Calculated properties

We ran PBE+U on cuprite Cu2O and found that its lowest optical phonon at the zone centre (negative if imaginary) is 57.79 cm⁻¹.

When delafossite CuRhO2 [R-3m] (+1.6% uniaxial strain along [1-100], other dimensions held) is calculated with GLLB-SC, the calculated smallest direct gap is 1.985 eV.

We ran r2SCAN on ordered Mg2Hf0.5Ti0.5S4 [No. 17] and found that its energy of formation is -1.64 eV per atom.

We ran GLLB-SC on ordered Si0.75Ge0.25O2 [No. 47] (+1% uniaxial strain along [100]) and found that its calculated smallest direct gap is 6.482 eV.

When KMgLuH6 (potassium magnesium lutetium hydride) [No. 156] is calculated with r2SCAN, the mean electron mass is 0.50 electron masses.

When SrPbO3 (strontium lead oxide) [No. 140] is calculated with LAK (remark: doubtful), the hole mass (harmonic mean over directions) is 0.649 m_e.

When ordered Mg0.5Zn0.5O [No. 156] (P3m1 order with 50% unlike pairs) is calculated with r2SCAN0, the calculated band gap is 4.58 eV. Measurements on Mg0.5Zn0.5O (alloy, P63mc) find a band gap of 4.5 eV (film).

When a two-dimensional crystal of Hg2In2O5 (mercury indium oxide) is calculated with PBEsol, the mean distance to the nearest neighbour is 2.258 Å, the height between the outermost atoms is 10.24 Å, the lattice constant a is 3.340 Å and the mean distance from the Hg site to its 6 nearest neighbours is 2.423 Å.